* RbAgNa2SeS [No. 44]: HSE formation enthalpy -0.8 eV atom⁻¹
* ordered Hf0.5Ti0.5Ta2 [No. 216]: BEEF-vdW volume 20 A^3/atom
* TaAu [No. 129]: HISS theoretical VBM–CBM gap 0.0 eV
* ZrPd2In [No. 225]: GGA-PBEsol elastic constant C44 66.94 GPa, Voigt-Reuss-Hill Poisson ratio ν_VRH 0.388, longitudinal sound speed in the polycrystalline material 4.569 km/s, transverse elastic wave velocity in the polycrystal 1.954 km/s, Debye temperature from elastic constants 253.6 K [experiment: Debye temperature 236 K (Heusler, ceramic, calorimetric, specific heat)]
* AlGa2PSb2 [No. 119]: GGA-PBEsol transverse elastic wave velocity in the polycrystal 2.692 km/s, Debye temperature from elastic constants 301.7 K
* Sc4TiVPd6 [No. 12]: r2SCAN+rVV10 (remark: doubtful) average DOS within approximately ±0.4 eV of the Fermi level 0.728 states/eV per atom, degree of spin polarisation around EF 4.80 %, highest spin magnetic moment among all atomic sites 2.662 μ_B
* MgTaCo2 [No. 123], +1.6% equibiaxial strain in (001), other strain components zero: PET-OMat-S (machine-learned potential) E_strain 7.023 meV atom⁻¹, average in-plane normal stress (+ tensile, − compressive) 4.722 GPa
* dimolybdenum nitride (Mo2N) [No. 166], pressurized to 4 GPa: HSE volume 12 A^3/atom [experiment: Mo2N (I41/amd) at ambient pressure: volume 11.76 Å³/atom (diffraction)]
* CaNiCu [No. 74]: AM05 average DOS within approximately ±0.2 eV of the Fermi level 0.357 states/eV per atom
* Ti2NbN3 [No. 71]: MS-B86bl volume 10 A^3/atom
* ordered Sn0.25Ge0.75S2 [No. 81]: GGA-PBEsol crystal density 3.348 g/cm^3, average nearest-neighbor distance 2.244 Å, lattice constant a 5.640 Å, unit-cell edge length c 9.249 Å, average distance from the S site to its 2 nearest neighbors 2.277 Å
* Y2Sc3AgSe8 [R3m]: HSE formation enthalpy -1.8 eV atom⁻¹
* MgZn2In2O6 [R3m], -1% biaxial strain in the (11-20) plane: MACE-MPA-0 (machine-learned potential) E_strain 1.351 meV atom⁻¹, average in-plane normal stress (+ tensile, − compressive) -1.621 GPa
* Y2TeSeF2 [C2/m], +1% biaxial strain in the (010) plane: GGA-PBEsol volume 22 A^3/atom
* IrRuGe4 [P4/mmm]: GGA-PBEsol (remark: without LO-TO splitting) top zone-centre optical mode 198 cm⁻¹
* Mo2Zn [P-3m1], on the lattice of Mo2Al: DFT-LDA theoretical VBM–CBM gap 0.0 eV